Calculated properties

Ca3TaO4 [Pm-3m] | DFT (PBE) (remark: doubtful: it includes the strain energy of another functional's geometry) | formation energy: -2.27 eV/atom
L10 AuCu, under an applied pressure of 3 GPa | WC | mean density of states in a window of roughly ±0.2 eV centred on E$_{F}$: 0.305 states/eV per atom
ZnSiN2 [P-6m2] | DFT-LDA | mean atomic volume: 11.0 Å^3/atom
wurtzite zinc monoxide [P6$_{3}$mc] | DFT-LDA | theoretical band gap E$_{g}$: 1.02 eV [experiment: band gap = 3.37 eV (powder, 10 K, photoluminescence)]
rock-salt silver monochloride, under an applied pressure of 4 GPa | GFN1-xTB (tight binding) | conduction-band effective mass: 0.67 m_e [experiment: AgCl (Fm-3m) at ambient pressure: electron mass = 0.302 m_e]
Ag$_{4}$In$_{7}$Sn [P-43m] | MACE-MPA-0 (machine-learned potential) (remark: without LO-TO splitting) | highest phonon wavenumber at q = 0 (without LO–TO splitting): 129 cm-1
Sn$_{3}$MgO$_{4}$, 2D sheet, +0.75% in-plane biaxial strain | HSE06 hybrid DFT (remark: doubtful) | E$_{vac}$ − E$_{CBM}$: 1.80 eV
CaZnO$_{2}$ [P3m1], (0001) plane strained biaxially by -2% | PBE0@PBE | theoretical minimum direct band gap: 4.939 eV
defect chalcopyrite ZnGa2Se4 [I-4], +1% biaxial strain in the (001) plane | DFT (PBE) | mean atomic volume: 25.3 Å^3/atom
ordered ZnSn$_{0.5}$Si$_{0.5}$O$_{3}$ [R3], (11-20) plane strained biaxially by +1% | rigid-ion Morse (force field) | mean atomic volume: 10.0 Å^3/atom
Cs3GaO3 [C2/m] | DFT (PBE) (remark: doubtful: it includes the strain energy of another functional's geometry) | formation energy: -1.45 eV/atom
ordered Ta$_{0.5}$Nb$_{0.5}$Se$_{4}$ [P422] | DFT (PBE) | lowest ω$_{opt}$(Γ) (< 0 if imaginary): 88.93 cm-1
ThC$_{12}$ [Fm-3m] | DFT (PBEsol) | mean density of states in a window of roughly ±0.4 eV centred on E$_{F}$: 0.258 states/eV per atom
MgMnCr$_{4}$O$_{8}$ [I-4m2] | r2SCAN meta-GGA | magnetization M: 0.36 Bohr magnetons per atom
Nb$_{2}$TeC [Imm2] | DFT (PBEsol) | density of states at the Fermi level: 0.340 states/eV per atom | mean Fermi velocity ⟨v$_{F}$⟩: 4.281 10⁵ m/s
AuCoSn$_{2}$ [P3m1], (0001) plane strained biaxially by +0.5% | r2SCAN meta-GGA | lattice parameter along the a axis: 4.129 Å | c lattice constant: 15.86 Å | calculated density: 10.49 g cm⁻³ | mean nearest-neighbour distance: 2.596 Å | shortest center-to-vertex distance in the Co coordination polyhedron: 2.383 Å | longest Co bond length in the first coordination shell: 2.672 Å
Pt$_{2}$AgCu$_{3}$ [Pm] | MACE-MPA-0 (machine-learned potential) | mean atomic volume: 14.3 Å^3/atom
YSc$_{7}$N$_{8}$ [P2/m], (001) plane strained biaxially by -3% | PET-OMat-S (machine-learned potential) | mean atomic volume: 11.4 Å^3/atom
ordered Sn$_{0.5}$Ge$_{0.25}$Si$_{0.25}$O$_{2}$ [C2], (001) plane strained biaxially by -1.5% | PBE0@PBE | theoretical minimum direct band gap: 5.193 eV
ordered W$_{0.5}$Mo$_{0.5}$O$_{3}$ [P4cc], -2.4% (001) biaxial strain, out-of-plane dimension fixed | MACE-MPA-0 (machine-learned potential) | strain energy: 9.903 meV/atom | average of the two in-plane principal stresses (tension taken as positive): -4.847 GPa
K$_{4}$GaTaCl$_{12}$ [R-3m] | DFT (PBEsol) | calculated density: 2.849 g cm⁻³ | mean nearest-neighbour distance: 2.531 Å | lattice parameter along the a axis: 6.942 Å | c lattice constant: 34.88 Å | average Ga-site bond length (6 nearest neighbors): 2.379 Å
GaInAsSb [R3m] | DFT (PBE) | VRH shear modulus G: 26.41 GPa | aggregate Young's modulus Y (VRH): 66.65 GPa | single-crystal elastic constant C11: 86.30 GPa | single-crystal elastic constant C12: 29.91 GPa | single-crystal elastic constant C13: 23.20 GPa | single-crystal elastic constant C33: 94.30 GPa
dicobalt boride (Co$_{2}$B) [I4/mcm] | DFT (PBEsol) | mean atomic volume: 8.4 Å^3/atom [experiment: volume = 8.85 Å³/atom (diffraction)]
CaCdAsI [Pmm2] | WC | formation energy: -0.77 eV/atom